Benchmark for C6H5N3O2 (P212121)

### Volume
| source | value | notes |
|---|---|---|
| r2SCAN+rVV10 | 9.48 Å³/atom | calculated |
| lab | 10.03 Å³/atom | 296 K, diffraction |